Compound & Space group & Case & Functional & Remark & Result & observed \\
\hline
InSn & P4/mmm & - & DFT (PBEsol) & without LO-TO splitting & maximum zone-center phonon frequency (no LO-TO splitting) 95 cm^-1 & - \\
cubic CrAg$_{3}$S$_{4}$ & #215 & - & r2SCAN meta-GGA & - & near-Fermi-level density of states (DOS, window half-width ≈ 0.2 eV) 0.555 states/eV per atom; spin polarization ratio near the Fermi energy 49.66 %; largest local magnetic moment (spin contribution) 1.760 μ_B & - \\
hexagonal TiAl$_{2}$ & #194 & - & DFT (PBEsol) & - & calculated band gap E$_{g}$ 0.00 eV & - \\
monoclinic RbKAuAs & #11 & in the RbKAgAs lattice & HSE06 hybrid DFT & - & calculated band gap E$_{g}$ 1.54 eV & - \\
monoclinic AsSeI & #11 & - & MACE-MPA-0+D3(BJ) (machine-learned potential) & - & volume per atom 29.7 Å3/atom & AsSeI (P21/c): volume = 30.09 Å³/atom (diffraction) \\
orthorhombic AlYGaSn & #47 & - & MACE-MPA-0 (machine-learned potential) & - & formation energy -0.45 eV/atom & - \\
orthorhombic TaPSe & #71 & - & optB86b-vdW & - & formation energy -0.70 eV/atom & - \\
inverse perovskite Sr$_{3}$SnO & - & (001) biaxial strain, ε = -2.4% & DFT-LDA & - & energy difference ΔE with respect to the unstrained lattice 12.37 meV atom⁻¹; direction-averaged in-plane stress σ$_{ip}$ (positive for tension) -3.360 GPa & - \\